Within GGA-PBEsol, a neutral Cs-site vacancy (VCs) in hexagonal cesium nickel fluoride (30 atoms/cell) is found to have a net spin magnetic moment per cell of 13 μB and a maximum site-projected spin moment of 1.712 μB.

Within LDA, an orthorhombic titanium aluminide(110) slab (No. 47) (d_slab = 9.5 Å) (remark: doubtful: it includes the strain energy of another functional's geometry) is found to have a γ_surf of 1.66 J m⁻².

Se substituting for P (3-fold site) in Au2P3 (C2/m) (1 in 18) was studied in GGA-PBEsol, where its computed highest occupied to lowest unoccupied eigenvalue gap equals 0.000 eV.

Within HSE06@PBE, a trigonal Zn2SSe(11-20) slab (No. 156) (d_slab = 9.9 Å) is found to have a computed band-gap energy of 3.12 eV.

ZnCdTiSnO6 (R3) was studied in mBJ, where its m_h* (harmonic average over directions) equals 1.661 mₑ.

P substituting for C in T2-MgAl2C2 (P-3m1) (16.7% P) was studied in GGA-PBEsol, where its length of lattice vector a equals 3.468 angstrom, its c equals 5.959 angstrom, its avg. dopant–NN distance (4 neighbors) equals 2.386 angstrom and its change in cell volume per atom equals 9.036 %.

Within EAM (force field), a rhombohedral MgZr(11-20) slab (No. 166) (d_slab = 6.1 Å) is found to have a γ_surf of 1.41 J m⁻².

an A-type yttrium oxide(11-20) slab (d_slab = 3.7 Å) was studied in GGA-PBE, where its γ_surf equals 1.14 J m⁻². In experiments on Y2O3 (cubic, Ia-3), the mean surface energy is 1.66 J/m² (surface enthalpy).

an orthorhombic NbMnP(010) slab (No. 62) (d_slab = 3.6 Å) was studied in GGA-PBEsol, where its electron work function equals 4.39 eV.

Within r²SCAN, monoclinic Cd3S2Se (No. 12) is found to have a crystallographic density D_x of 6.255 g/cm3, an average nearest-neighbor distance of 2.722 angstrom, a length of lattice vector a of 17.07 angstrom, a lattice constant b of 3.914 angstrom, a c of 7.840 angstrom and a conventional unit-cell parameter β of 103.2 degrees.

Within PBEsol+D3(BJ), Te substituting for P in Ga2NP (P3m1) (1 in 9) (remark: doubtful: it includes the strain energy of another functional's geometry) is found to have an energy of substitution of 1.28 eV.

Within r²SCAN, monoclinic Ta5Nb3C2N2 (No. 6) is found to have an average volume per atom of 13.7 Å3/atom.

A Zn atom occupying an Al lattice site (ZnAl) (site 2 of 2) in defect chalcopyrite CdAl2Te4 (No. 82) (1/10 substitution) was studied in LDA (remark: doubtful: it includes the strain energy of another functional's geometry), where its energy of substitution equals 1.34 eV.

Within LDA, a neutral Pt-on-V antisite in VPt2Si3 (Pmc21) (24-atom cell) is found to have a density of states within about 0.4 eV of the Fermi energy of 0.297 states/eV per atom.

a rhombohedral La2CCl(11-20) slab (No. 166) (d_slab = 3.8 Å) was studied in GGA-PBEsol, where its electron work function equals 2.45 eV.

Within HSE06@PBE, a neutral O-site vacancy (VO) (next to 3 Al) in hexagonal In2GaAlO6 (No. 187) (30 atoms/cell) is found to have a computed widest band gap in the vicinity of the Fermi level of 1.878 eV and a computed highest occupied to lowest unoccupied eigenvalue gap of 0.645 eV.

Within GGA-PBE, orthorhombic GeSi3O8 (No. 71) is found to have a mean clamped-ion dielectric constant of 3.684 and a long-wavelength index of refraction (isotropic average) of 1.919.

Within GGA-PBEsol, an orthorhombic VTaNbC3(010) slab (No. 44) (d_slab = 8.7 Å) is found to have a computed band-gap energy of 0.00 eV.

A B atom occupying a C lattice site (BC) in otavite (cadmium carbonate) (No. 167) (x_B = 25%) was studied in HSE06 (remark: doubtful), where its net spin magnetic moment per cell equals 1 μB.

Within r²SCAN, an orthorhombic Ta2MoCN2(010) slab (No. 38) (d_slab = 4.5 Å) is found to have an average nearest-neighbor distance of 1.977 angstrom, a film thickness measured between the outermost atomic centers of 3.552 angstrom and a separation of the closest pair of atoms of 1.973 angstrom.

CdInS2Br (C2/m) was studied in GGA-PBE, where its crystallographic density D_x equals 4.880 g/cm3, its average nearest-neighbor distance equals 2.652 angstrom, its length of lattice vector a equals 13.26 angstrom, its lattice constant b equals 3.875 angstrom, its c equals 10.62 angstrom and its conventional unit-cell parameter β equals 112.3 degrees.

Within GGA-PBEsol, Mg substituting for Zn in CdZnSe2 (P-4m2) (1 in 8) is found to have a computed widest band gap in the vicinity of the Fermi level of 0.803 eV and a computed highest occupied to lowest unoccupied eigenvalue gap of 0.803 eV. In the lab, undoped CdZnSe2 (alloy, F-43m) shows a band gap of 2.1 eV (experimental value quoted from Adachi's 2009 compilation).

Within LDA, a monoclinic Zn4S3Se(010) slab (No. 8) (d_slab = 9.6 Å) is found to have a computed lowest direct bandgap of 2.336 eV.

Within LDA, an orthorhombic PbSiO4(100) slab (No. 31) (d_slab = 6.0 Å) is found to have a γ_surf of 0.59 J m⁻².

orthorhombic BeCdO2 (No. 31) was studied in HSE06@PBE, where its computed band-gap energy equals 2.30 eV.

cubic InGa3Sb4 (No. 215) was studied in LDA, where its formation energy equals -0.12 eV per atom.

Within optB88-vdW, the (110) surface of Ti4AgCu (P4/mmm) (8.2 Å film) (remark: doubtful: it includes the strain energy of another functional's geometry) is found to have a γ_surf of 2.06 J m⁻².

a monoclinic InGaS3(100) slab (No. 12) (d_slab = 8.0 Å) was studied in r²SCAN, where its ionization potential equals 7.07 eV.

tetragonal Fe3Co2Ni (No. 123) was studied in MEAM (force field) (remark: without LO-TO splitting), where its top zone-centre optical mode equals 282 1/cm.

Within PET-MAD-S 1.6+D3(BJ) (machine-learned potential), orthorhombic MgCd3O4 (No. 38) is found to have an average volume per atom of 15.5 Å3/atom.

Neutral interstitial B (B_{i}) in tetragonal iron (No. 139) (32 atoms/cell) was studied in GGA-PBE, where its density of states within about 0.4 eV of the Fermi energy equals 1.232 states/eV per atom, its spin polarization near E_F equals 2.23 %, its net spin magnetic moment per cell equals 2.346 μB and its maximum site-projected spin moment equals 1.824 μB.

Neutral interstitial F (F_{i}) in trigonal SnSi4C5 (No. 156) (30 atoms/cell) was studied in GGA-PBEsol (remark: doubtful), where its net spin magnetic moment per cell equals 0.119 μB and its maximum site-projected spin moment equals 0.019 μB.